DFT results

[PBE] Ba2GaTaO6 (space group No. 225): volume per atom = 13.4 A^3/atom
[r²SCAN+rVV10] Ga(SO4)F (space group No. 8): magnetic moment = 0.00 μ_B/atom
[r2SCAN] NbMnZn (space group No. 189): formation enthalpy = 0.00 eV atom⁻¹
[HSE06] PbClF (space group P42/mmc): calculated Eg (direct) = 4.64 eV, ρ = 6.06 g cm⁻³ [experiment: PbClF (P4/nmm): optical gap 4.59 eV (single crystal, transmission edge); PbClF (tetragonal, P4/nmm): density 7.05 g/cm³ (298 K)]
[r²SCAN+rVV10] lanthanum orthoniobate (LaNbO4) (space group No. 141): magnetic moment = 0.00 μ_B/atom
[HSE06] Li12O5(O2) (space group No. 47): calculated band gap Eg = 5.70 eV
[HISS] caesium germanium bromide (CsGeBr3) (space group No. 31): calculated HISS band gap = 4.52 eV, offset of the lowest direct gap above the band gap calculated with HISS = 0.06 eV
[r2SCAN] Li3AgTe4F20 (space group No. 82): r2SCAN high-frequency relative permittivity = 2.39
[r2SCAN] SrZnSn (space group No. 194): bulk modulus = 43 GPa
[r2SCAN] Li4CoO4 (space group No. 2): magnetic moment = 0.00 μ_B/atom
[r2SCAN] Nb3B4 (space group Immm): shear modulus G = 214 GPa, Young's modulus E = 513 GPa
[r2SCAN] Ba2LaSbO6 (space group Fm-3m): volume per atom = 16.3 A^3/atom